DFT results

The (10-10) surface of AuCoS2 [R-3m] (4.8 Å film) was studied in DFT-PBEsol, where its largest local magnetic moment (spin contribution) equals 0.819 μ_B.
Within HISS, the (001) surface of Ba2CuP2O8 [C2/m] (6.6 Å film) (remark: not the ground state) is found to have a largest local magnetic moment (spin contribution) of 0.797 μ_B.
the GdCsTe₄(100) surface [P4/nbm] (6.8 Å thick layer) was studied in DFT-PBEsol, where its largest local magnetic moment (spin contribution) equals 6.969 μ_B.
Within SOGGA11, Cu3Nb2O8 [P-1] (remark: not the ground state; doubtful: the moment doesn't fit the electron count, so bands are partly filled on this k-mesh) is found to have a largest local magnetic moment (spin contribution) of 0.613 μ_B. When it is measured, the ordered moment is 0.89 μB (for Cu, the larger of two copper sites' moments, at 1.6 K, by neutron diffraction, on a powder).
Within DFT-HSE06, the AlPrH₆(11-20) surface [R-3m] (15.7 Å thick layer) is found to have a largest local magnetic moment (spin contribution) of 1.901 μ_B.
FeF₂ [Pbcn] was studied in BEEF-vdW (remark: not the ground state), where its largest local magnetic moment (spin contribution) equals 3.686 μ_B. In experiments on FeF2 (rutile, P42/mnm), the ordered moment is 4.05 μB (powder, for Fe, neutron diffraction).
Within HSE12s, PuRbCsO₂Br₄ [Cm] is found to have a largest local magnetic moment (spin contribution) of 2.357 μ_B.
The (10-10) surface of CoO [P63mc] (4.7 Å film) was studied in HISS (remark: not the ground state), where its largest local magnetic moment (spin contribution) equals 2.614 μ_B.